DFT results

Mo4S3Se5 (P3m1), +1.6% biaxial strain in the (0001) plane / PBE0@PBE / calculated electronic band gap: 1.5 eV
Fe2PtNi9 (#65) / PBEsol / calculated electronic band gap: 0.0 eV
SrSnCrNbO6 (F-43m) / r²SCANh (remark: not the ground state) / calculated electronic band gap: 2.7 eV
ordered Rb0.5Li0.5Te0.25Se0.75 (#156), at 0.5 GPa / PBEsol+D3 / calculated electronic band gap: 0.6 eV
ordered Hf0.25Zr0.75O2 (#38), ε_[010] = +1.5%, uniaxial / HSE06@PBE / calculated electronic band gap: 6.1 eV
ordered CuIn0.5Ga0.5O2 (#164) / BLYP / calculated electronic band gap: 0.3 eV
BN (Fmm2) / r2SCAN / calculated electronic band gap: 3.9 eV [measured: BN (hexagonal, P63/mmc): band gap = 6.0 eV (direct)]
MAX-phase Ti2CGe / r2SCAN / calculated electronic band gap: 0.0 eV [measured: band gap = 0 eV (a metal, no gap)]
ordered YMg1.5Cd2.5 (#38) / MS2 / calculated electronic band gap: 0.0 eV
AgCu3O2 (#64), -2% equibiaxial strain in (001) / PBE+D3(BJ)+U / calculated electronic band gap: 0.4 eV
PbSb2Te4 (#166) / HSEsol / calculated electronic band gap: 0.4 eV
CuPt-ordered GaP0.5As0.5, -1% equibiaxial strain in (0001) / GW (G0W0 from PBE) / calculated electronic band gap: 1.8 eV [measured: unstrained GaP0.5As0.5 (alloy, F-43m): band gap = 2.0 eV (300 K)]
Ni3Cu3Sn2 (Pmm2), +1% biaxial strain in the (100) plane / PBEsol / calculated electronic band gap: 0.0 eV
kutnahorite (CaMnC2O6), lattice parameters set to CaMgC2O6 values / AM05+U / calculated electronic band gap: 3.7 eV
TiCoNiSi6 (#156), under +1.5% shear between [0001] and [11-20] / PBEsol / calculated electronic band gap: 0.0 eV
ordered Ge0.25Si0.75O2 (#47), +1.6% equibiaxial strain in (001) / HSE06@PBE / calculated electronic band gap: 5.5 eV
ordered Sn1.5Ge0.5SiN4 (#6) / GLLB-SC / calculated electronic band gap: 2.7 eV
Si7C (P-43m) / MS2 (remark: doubtful: so small a gap may close between the k-points) / calculated electronic band gap: 0.0 eV
Hf2MoTiO8 (#111) / PBE (remark: doubtful: the gap is so narrow that the bands may be crossed or inverted) / calculated electronic band gap: 0.1 eV
Li2InMg (#225), at 2 GPa / LDA / calculated electronic band gap: 0.0 eV
ordered Rb0.5Na0.5HO (#6) / HSE06@PBE / calculated electronic band gap: 4.3 eV
ordered In0.625Ga0.375N (#81), +0.5% equibiaxial strain in (001) / PBE (remark: doubtful: the gap is so narrow that the bands may be crossed or inverted) / calculated electronic band gap: 0.0 eV
rock-salt CaTe (Fm-3m) / MS2 / calculated electronic band gap: 1.9 eV [measured: optical gap = 4.1 eV]
InGaS3 (#8) / HSE06@PBE / calculated electronic band gap: 1.9 eV [measured: InGaS3 (P61): band gap = 2.73 eV (imaging spectroscopic ellipsometry)]